| Compound | Symmetry | System | Functional | Remark | Result | observed |
|---|---|---|---|---|---|---|
| CaTi4P6O24 | R-3 | - | DFT (PBEsol) | - | lattice constant a 8.467 Å; cell length c 21.92 Å; crystal density 2.933 g/cm³; mean nearest-neighbor separation 1.602 Å; shortest Ca–neighbor distance in the first coordination shell 2.406 Å; maximum distance from Ca to its first-shell neighbors 2.406 Å | a = 8.375, c = 22.061 Å (NaSiCON type) |
| V2WCo9 | R3m | - | DFT (PBE) | - | lattice constant a 5.022 Å; cell length c 18.26 Å | - |
| ordered Ga0.5Al0.5As0.5Sb0.5 | R3m | -3% biaxial strain in the (0001) plane | DFT (PBEsol) | - | lattice constant a 4.046 Å; cell length c 20.81 Å; crystal density 4.954 g/cm³; mean nearest-neighbor separation 2.479 Å; shortest Al–neighbor distance in the first coordination shell 2.467 Å; maximum distance from Al to its first-shell neighbors 2.664 Å | - |
| Na2Li2OSe | R3m | - | DFT (PBEsol) | - | lattice constant a 4.228 Å; cell length c 19.23 Å; crystal density 2.592 g/cm³; mean nearest-neighbor separation 2.298 Å; shortest Se–neighbor distance in the first coordination shell 2.650 Å; maximum distance from Se to its first-shell neighbors 2.717 Å | - |
| Ru4GeSi3 | R3 | - | r2SCAN meta-GGA | - | lattice constant a 6.685 Å; cell length c 8.293 Å; crystal density 8.710 g/cm³; mean nearest-neighbor separation 2.397 Å; shortest Ge–neighbor distance in the first coordination shell 2.424 Å; maximum distance from Ge to its first-shell neighbors 2.963 Å | - |
| Ta2NbSi6 | C222 | - | r2SCAN meta-GGA | - | lattice constant a 4.786 Å; lattice parameter b 8.290 Å; cell length c 6.563 Å; crystal density 7.951 g/cm³; mean nearest-neighbor separation 2.568 Å; shortest Ta–neighbor distance in the first coordination shell 2.604 Å | - |
| HfMoC2O8 | I-4m2 | at 1.5 GPa | DFT (PBEsol) | - | lattice constant a 6.380 Å; cell length c 5.332 Å; crystal density 6.526 g/cm³; mean nearest-neighbor separation 1.508 Å; mean bond length between the Mo site and its 8 nearest neighbours 2.109 Å | - |
| ordered Ga0.5Al1.5O3 | Cm | - | DFT (PBEsol) | - | lattice constant a 11.91 Å; lattice parameter b 2.942 Å; cell length c 5.686 Å; crystal density 4.238 g/cm³; mean nearest-neighbor separation 1.818 Å; β (conventional cell) 104.1 degrees | - |
| LiMgPdSn-type RuFeCoSi | - | - | DFT-LDA | - | lattice constant a 5.664 Å; crystal density 8.916 g/cm³; mean nearest-neighbor separation 2.453 Å | a = 5.77 Å (powder X-ray diffraction) |
| Co3Ni2 | C2/m | - | DFT (PBEsol) | - | lattice constant a 7.688 Å; lattice parameter b 3.478 Å; cell length c 5.436 Å; crystal density 9.428 g/cm³; mean nearest-neighbor separation 2.427 Å; β (conventional cell) 134.5 degrees | - |
| wurtzite aluminum nitride | - | +1.6% uniaxial strain along [0001] | DFT (PBE) | - | lattice constant a 3.127 Å; cell length c 5.108 Å; crystal density 3.147 g/cm³; mean nearest-neighbor separation 1.909 Å; shortest N–neighbor distance in the first coordination shell 1.909 Å; maximum distance from N to its first-shell neighbors 1.932 Å | unstrained AlN (2H, P63mc): a = 3.11, c = 4.98 Å, density 3.26 g/cm³ |
| Ti2PtNiSi2 | Pmn21 | - | DFT (PBEsol) | - | lattice constant a 3.700 Å; lattice parameter b 6.195 Å; cell length c 7.174 Å; crystal density 8.193 g/cm³; mean nearest-neighbor separation 2.422 Å; shortest Ni–neighbor distance in the first coordination shell 2.339 Å | - |
| Hf2Cr3Si | P63/mmc | - | DFT (PBE) | - | lattice constant a 4.979 Å; cell length c 8.263 Å | - |
| Sc2Pt3Si2 | Pbam | +2.25% biaxial strain in the (010) plane | DFT (PBE) | - | lattice constant a 6.559 Å; lattice parameter b 8.611 Å; cell length c 4.159 Å; crystal density 10.34 g/cm³; mean nearest-neighbor separation 2.553 Å; shortest Pt–neighbor distance in the first coordination shell 2.412 Å | Sc2Pt3Si2 (Pbam): a = 6.349, b = 8.68, c = 4.032 Å (298 K, diffraction, on the paper's own axes) |
| ceria (CeO2) | Fm-3m | - | r2SCAN meta-GGA | - | lattice constant a 5.435 Å; crystal density 7.121 g/cm³; mean nearest-neighbor separation 2.353 Å | a = 5.411 Å (fluorite, powder, after six TPR/OSC redox cycles, XRD), density 7.22 g/cm³ |
| AgInCuSn | Pm | at 1 GPa | DFT (PBE) | - | lattice constant a 5.712 Å; lattice parameter b 4.225 Å; cell length c 6.893 Å; crystal density 8.116 g/cm³; mean nearest-neighbor separation 2.707 Å; shortest Sn–neighbor distance in the first coordination shell 2.606 Å | - |
| La2YLuO6 | Pm | - | DFT (PBE) | - | lattice constant a 5.937 Å; lattice parameter b 3.775 Å; cell length c 6.643 Å; crystal density 7.112 g/cm³; mean nearest-neighbor separation 2.268 Å; β (conventional cell) 90.76 degrees | - |
| RbAg3Fe4F12 | Pm | - | PBE+U | - | lattice constant a 5.793 Å; lattice parameter b 8.384 Å; cell length c 5.801 Å; β (conventional cell) 90.40 degrees | - |
| strontium digallide | P6/mmm | - | DFT (PBEsol) | - | lattice constant a 4.291 Å; cell length c 4.712 Å; crystal density 5.018 g/cm³; mean nearest-neighbor separation 2.791 Å | a = 4.345 Å (AlB2 type) |
| scandium aluminate | Pm-3m | - | DFT-LDA | - | lattice constant a 3.580 Å; crystal density 4.341 g/cm³; mean nearest-neighbor separation 1.938 Å | ScAlO3 (perovskite, Pnma): density 4.28 g/cm³ |
| Ta5NbN6 | Imm2 | - | DFT (PBE) | - | lattice constant a 5.840 Å; lattice parameter b 9.063 Å; cell length c 5.233 Å; crystal density 12.97 g/cm³; mean nearest-neighbor separation 2.095 Å; shortest Nb–neighbor distance in the first coordination shell 2.062 Å | - |
| AlBNP | R3m | - | PBE+D3(BJ) | - | lattice constant a 3.152 Å; cell length c 15.85 Å; crystal density 3.025 g/cm³; mean nearest-neighbor separation 1.765 Å | - |
| cubic perovskite cesium tin bromide | - | - | DFT (PBEsol) | - | lattice constant a 5.783 Å; crystal density 4.218 g/cm³; mean nearest-neighbor separation 3.131 Å | a = 5.803 Å (cubic perovskite, 300 K, powder XRD) |
| MgSnCd2Se4 | C2/m | at 12 GPa | r2SCAN meta-GGA | - | lattice constant a 12.74 Å; lattice parameter b 3.873 Å; cell length c 6.743 Å; crystal density 6.939 g/cm³; mean nearest-neighbor separation 2.697 Å; mean bond length between the Se site and its 6 nearest neighbours 2.738 Å | - |
| Fe2PtPdNi8 | Pm | -1.5% uniaxial strain along [001] | DFT (PBE) | - | lattice constant a 5.134 Å; lattice parameter b 3.633 Å; cell length c 7.985 Å; crystal density 10.30 g/cm³; mean nearest-neighbor separation 2.457 Å; shortest Pt–neighbor distance in the first coordination shell 2.518 Å | - |
| Ge2SiC | R3m | - | DFT (PBE) | - | lattice constant a 3.503 Å; cell length c 18.43 Å; crystal density 4.713 g/cm³; mean nearest-neighbor separation 2.128 Å; shortest C–neighbor distance in the first coordination shell 2.041 Å; maximum distance from C to its first-shell neighbors 2.087 Å | - |
| beta-antimony tetroxide | C2/c | - | r2SCAN meta-GGA | - | lattice constant a 12.10 Å; lattice parameter b 4.865 Å; cell length c 5.397 Å; crystal density 6.636 g/cm³; mean nearest-neighbor separation 1.997 Å; β (conventional cell) 104.3 degrees | a = 12.061, b = 4.836, c = 5.383 Å (single crystal, single-crystal X-ray diffraction, on the paper's own axes); SbO2 (orthorhombic, Pna21): density 6.64 g/cm³ (298 K) |
| AlB5N5P | P3m1 | - | r2SCAN+D3(BJ) | - | lattice constant a 2.594 Å; cell length c 18.88 Å; crystal density 2.749 g/cm³; mean nearest-neighbor separation 1.616 Å | - |
| wurtzite zinc sulfide | P63mc | -1.2% uniaxial strain along [11-20] | DFT (PBEsol) | - | lattice constant a 3.786 Å; cell length c 6.225 Å; crystal density 4.224 g/cm³; mean nearest-neighbor separation 2.314 Å; shortest S–neighbor distance in the first coordination shell 2.314 Å; maximum distance from S to its first-shell neighbors 2.322 Å | unstrained ZnS (wurtzite 2H, P63mc): density 4.09 g/cm³ (X-ray density); unstrained ZnS (wurtzite, P63mc): a = 3.85, c = 6.29 Å |
| Sb2SeTe2 | R3m | - | rev-vdW-DF2 | - | lattice constant a 4.237 Å; cell length c 29.54 Å; crystal density 6.266 g/cm³; mean nearest-neighbor separation 2.978 Å | - |
| CoFe | P-3m1 | - | DFT (PBEsol) | doubtful | lattice constant a 2.452 Å; cell length c 7.860 Å; crystal density 9.312 g/cm³; mean nearest-neighbor separation 2.402 Å; shortest Co–neighbor distance in the first coordination shell 2.428 Å; maximum distance from Co to its first-shell neighbors 2.456 Å | CoFe (wairauite, Pm-3m): density 8.2 g/cm³ |
| alpha-silicon nitride | P31c | +1.5% biaxial strain in the (0001) plane | DFT (PBE) | - | lattice constant a 7.926 Å; cell length c 5.616 Å; crystal density 3.049 g/cm³; mean nearest-neighbor separation 1.749 Å; shortest N–neighbor distance in the first coordination shell 1.741 Å; maximum distance from N to its first-shell neighbors 1.769 Å | unstrained Si3N4 (alpha, P31c): a = 7.766, c = 5.6 Å; unstrained Si3N4 (α, P31c): density 3.19 g/cm³ |